Calculated properties

* LaInO3 in P63/mmc, +1.2% biaxial strain in the (0001) plane: HSE06 hybrid DFT lattice constant a 3.869 Å, c-axis length 12.17 Å, mass per unit volume 6.354 g cm⁻³, average nearest-neighbor distance ⟨dNN⟩ 2.172 Å, distance from indium to the closest atom in its first coordination shell 2.062 Å, longest In–neighbour distance in the first coordination sphere 2.234 Å
* Mg2Zn5STe6 in R3m: r2SCAN meta-GGA lattice constant a 4.316 Å, c-axis length 74.37 Å, mass per unit volume 4.870 g cm⁻³, average nearest-neighbor distance ⟨dNN⟩ 2.612 Å
* InGa₂TeSe₂ in P3m1, #156: r2SCAN+D3(BJ) lattice constant a 3.953 Å, c-axis length 24.92 Å, mass per unit volume 5.316 g cm⁻³, average nearest-neighbor distance ⟨dNN⟩ 2.563 Å, distance from tellurium to the closest atom in its first coordination shell 2.629 Å, longest Te–neighbour distance in the first coordination sphere 2.632 Å
* Cu2InAlSe3S in P1: HSE06 hybrid DFT lattice constant a 5.663 Å, b-axis lattice constant 5.657 Å, c-axis length 6.877 Å, mass per unit volume 4.962 g cm⁻³, average nearest-neighbor distance ⟨dNN⟩ 2.364 Å
* Zr₂Nb₂CN₃ in Cmmm, #65: r2SCAN meta-GGA lattice constant a 6.413 Å, b-axis lattice constant 9.061 Å, c-axis length 3.206 Å, mass per unit volume 7.529 g cm⁻³, average nearest-neighbor distance ⟨dNN⟩ 2.212 Å
* intermetallic TaRhCoZn in I4̄m2, #119, at 10 GPa: r2SCAN meta-GGA lattice constant a 3.958 Å, c-axis length 6.665 Å, mass per unit volume 12.98 g cm⁻³, average nearest-neighbor distance ⟨dNN⟩ 2.587 Å, distance from rhodium to the closest atom in its first coordination shell 2.587 Å, longest Rh–neighbour distance in the first coordination sphere 2.799 Å
* cesium mercury bismuth fluoride CsHgBiF₆ in P312, #149: r2SCAN meta-GGA lattice constant a 6.269 Å, mass per unit volume 5.217 g cm⁻³, average nearest-neighbor distance ⟨dNN⟩ 2.360 Å
* BaNb2O6 in Pbam: HSE06 hybrid DFT lattice constant a 6.102 Å, b-axis lattice constant 10.51 Å, c-axis length 3.877 Å, mass per unit volume 5.598 g cm⁻³, average nearest-neighbor distance ⟨dNN⟩ 1.981 Å, average bond length from Ba to its 10 closest atoms 2.850 Å [experiment: BaNb2O6 (phase not stated): density = 5.44 g/cm³]
* strontium manganese oxide Sr₂MnO₃ in Immm, #71: r2SCAN meta-GGA lattice constant a 3.585 Å, b-axis lattice constant 3.883 Å, c-axis length 12.68 Å, mass per unit volume 5.236 g cm⁻³, average nearest-neighbor distance ⟨dNN⟩ 2.138 Å, average bond length from Mn to its 4 closest atoms 1.948 Å
* palmierite-type strontium orthovanadate: r2SCAN meta-GGA lattice constant a 5.609 Å, c-axis length 20.12 Å, mass per unit volume 4.478 g cm⁻³, average nearest-neighbor distance ⟨dNN⟩ 1.883 Å, average bond length from V to its 4 closest atoms 1.707 Å [experiment: a = 5.62, c = 20.113 Å (powder, 295 K, X-ray diffraction)]
* calcium lanthanum aluminum oxide Ca₂LaAlO in P4/mmm, #123: r2SCAN meta-GGA lattice constant a 4.823 Å, c-axis length 5.074 Å, mass per unit volume 3.687 g cm⁻³, average nearest-neighbor distance ⟨dNN⟩ 2.636 Å, average bond length from Al to its 12 closest atoms 3.470 Å
* intermetallic Hf₅Cd in P4/mmm, #123: r2SCAN meta-GGA lattice constant a 3.152 Å, c-axis length 13.29 Å, mass per unit volume 12.64 g cm⁻³, average nearest-neighbor distance ⟨dNN⟩ 3.122 Å, average bond length from Cd to its 12 closest atoms 3.135 Å